Calculated properties

When unstrained PtS (P42/mmc) is measured, the optical gap is 1.4 eV (at an unstated temperature, by diffuse reflectance). DFT (LDA) gives tetragonal platinum(II) sulfide (uniaxially strained by -0.5% along [100]) a computed min. direct gap of 0.363 eV.
r2SCAN+D3(BJ) predicts that trigonal ordered TiS1.5Te0.5 (space group P3m1) (remark: without LO-TO splitting) has a highest-frequency Γ mode without LO–TO splitting of 385 cm-1.
DFT (LDA) gives rhombohedral InGa5B2N8 (space group R3m) (remark: doubtful: it includes the strain energy of another functional's geometry) a formation energy from the elements of -0.6 eV atom⁻¹.
In experiments on unstrained TiCo3 (Pm-3m), the volume is 11.38 Å³/atom (diffraction). MEAM (force field) predicts that L12 TiCo3 (space group Pm-3m) (ε_biax = -0.75% in the (001) plane) has a mean atomic volume of 12 Å³ per atom.
DFT (LDA) predicts that TiIrCo2 (space group P4/mmm) has a mean atomic volume of 12 Å³ per atom.
DFT-PBEsol gives tetragonal CaBeF4 (calcium fluoroberyllate) (space group I4_1/a) (under +5.4% shear between [110] and [001]) (remark: without LO-TO splitting) a highest-frequency Γ mode without LO–TO splitting of 773 cm-1.
optB86b-vdW gives CuScSi2O6 (space group R32) (remark: doubtful) a directional harmonic mean hole mass ⟨1/m_h*⟩⁻¹ of 3.739 m0.
hybrid DFT (HSE06) gives Ga2Al2As3Sb (space group C2) (-3% biaxial strain in the (001) plane, other dimensions held) a lowest zone-center optical phonon frequency (negative if imaginary) of 73.12 cm-1.
DFT (r2SCAN) predicts that monoclinic CuAlSeS (space group Pm) has an average distance between Se and its 3 nearest neighbours of 2.370 angstrom and an average distance between S and its 3 nearest neighbours of 2.237 angstrom.
optB88-vdW predicts that tetragonal YZrBi (space group P4/nmm) has a computed electronic band gap of 0.0 eV.
DFT-PBEsol gives monoclinic LaAlO3 (lanthanum aluminate) (space group P2_1/m) a Debye temperature from elastic constants of 473.7 K.
hybrid DFT (HSE06) gives triclinic WHfNbO6 (space group P1) (remark: doubtful) a computed electronic band gap of 0.0 eV.
MACE-MPA-0 (machine-learned potential) predicts that trigonal TaWN (space group P31m) has a c44 of 116.4 GPa, a Voigt-Reuss-Hill Poisson ratio ν_VRH of 0.333, a polycrystalline longitudinal sound velocity of 4.984 km/s, a polycrystalline transverse sound velocity of 2.493 km/s and a Debye temperature from elastic constants of 354.1 K.
DFT (r2SCAN) predicts that monoclinic Sc2SeS2 (space group Pm) has a directional harmonic mean hole mass ⟨1/m_h*⟩⁻¹ of 0.424 m0, a highest phonon frequency at q = 0 for the cell used in the calculation of 366.4 cm-1 and an energy relative to the composition-weighted average of Sc2Se3 and Sc2S3 in their P21/m forms of 4.232 meV per atom.
DFT (r2SCAN) predicts that rhombohedral Ta2Co3Cu (space group R-3m) (under +2.25% shear between [0001] and [1-100]) has a lowest zone-center optical phonon frequency (negative if imaginary) of -75.14 cm-1.
HSE06+D3 predicts that hexagonal mercuric oxide (uniaxial strain ∥ [0001]: +2.4%, transverse dimensions constant) (remark: doubtful: two programs disagree under rVV10) has a computed min. direct gap of 2.876 eV.
hybrid DFT (HSE06) gives hexagonal Ni2Co3Pd (space group P-6m2) (-1.5% equibiaxial strain in (11-20), other strain components zero) a computed electronic band gap of 0.0 eV.
DFT-PBEsol gives trigonal Co2Zn2Ge (space group P-3m1) (uniaxial strain ∥ [11-20]: -2.4%, transverse dimensions constant) (remark: without LO-TO splitting) a highest-frequency Γ mode without LO–TO splitting of 321 cm-1.
PET-MAD-S 1.6 (machine-learned potential) gives YSc2InN (space group P4/mmm) a lowest zone-center optical phonon frequency (negative if imaginary) of 116.1 cm-1.
MACE-MPA-0 (machine-learned potential) predicts that TaVNbRu (space group P4mm) (remark: without LO-TO splitting) has a highest-frequency Γ mode without LO–TO splitting of 266 cm-1.
hybrid DFT (HSE06) predicts that rhombohedral PtNi3 (space group R-3m) (under +4.5% shear between [1-100] and [0001]) (remark: doubtful: the cell isn't fully relaxed) has an electronic density of states near the Fermi level (within about 0.2 eV) of 0.307 states/eV per atom, a spin polarisation in the vicinity of the Fermi level of -23.19 %, a largest local spin magnetic moment μ_spin of 1.142 μ_B, a strain energy per atom of 5.315 meV per atom and a shear stress of 3.503 GPa.
revTPSS predicts that monoclinic WP2 (tungsten diphosphide) (space group C2/m) (uniaxially strained by +1.5% along [100]) has an electronic density of states near the Fermi level (within about 0.2 eV) of 0.302 states/eV per atom.
PET-OMat-S (machine-learned potential) gives tetragonal BaAuGa3 (space group I4mm) a c44 of 30.43 GPa, a Voigt-Reuss-Hill Poisson ratio ν_VRH of 0.282, a polycrystalline longitudinal sound velocity of 3.314 km/s, a polycrystalline transverse sound velocity of 1.827 km/s and a Debye temperature from elastic constants of 211.5 K.
PBEsol on HSE06 bands with spin–orbit coupling predicts that tetragonal NaMgP (space group P4/nmm) has a direction-averaged μ_e at 300 K of 147.9 cm2/V·s, an electron mobility (⊥ c, 300 K) of 171.9 cm2/V·s, an electron mobility μ_e in the c direction at 300 K of 99.99 cm2/V·s, a 300 K hole mobility μ_p, avg. over crystal directions of 13.01 cm2/V·s, a μ_h,ab (300 K) of 16.59 cm2/V·s and a hole mobility along the c axis at 300 K of 5.862 cm2/V·s.
DFT-PBEsol gives tetragonal Rh4Au (space group I4/m) a mean atomic volume of 14 Å³ per atom.
DFT (r2SCAN) predicts that KTlTeSe4 (space group Cm) (+2.4% biaxial strain in the (001) plane, other dimensions held) has a lowest zone-center optical phonon frequency (negative if imaginary) of 24.05 cm-1.
PET-OMat-S (machine-learned potential) gives monoclinic TiTa4Mo (space group C2/m) (uniaxially strained by +1.5% along [100]) a strain energy per atom of 1.709 meV per atom and a stress along the uniaxial loading direction (positive for tension) of 2.067 GPa.
When CO2 (solid, Pa-3) at ambient pressure is measured, the density is 1.627 g/cm³ (143 K). HSE06+D3 predicts that rhombohedral CO2 (carbon dioxide) (space group R-3m) (pressure: 6 GPa) has a unit cell dimension a of 4.811 angstrom, a unit-cell parameter c of 5.016 angstrom, a crystallographic density D_x of 2.180 g/cm^3, an average distance from each atom to its closest neighbor of 1.160 angstrom, a distance from carbon to the closest atom in its first coordination shell of 1.160 angstrom and a maximum first-shell C–neighbour separation r_max of 1.160 angstrom.
SCAN gives Fe4HfSi3 (space group P4/mmm) (-2% biaxial strain in the (001) plane) a mean atomic volume of 11 Å³ per atom.
DFT (LDA) predicts that MgSe2 (space group R-3m) (+3.6% biaxial strain in the (0001) plane, other dimensions held) (remark: without LO-TO splitting) has a highest-frequency Γ mode without LO–TO splitting of 260 cm-1.
DFT (r2SCAN) gives YbHgSn (space group P63mc) (-2% biaxial strain in the (0001) plane) (remark: doubtful) an electronic density of states near the Fermi level (within about 0.2 eV) of 0.320 states/eV per atom.
DFT-PBEsol predicts that monoclinic CsK3Au2Sb2 (space group Pm) (remark: without LO-TO splitting) has a highest-frequency Γ mode without LO–TO splitting of 181 cm-1.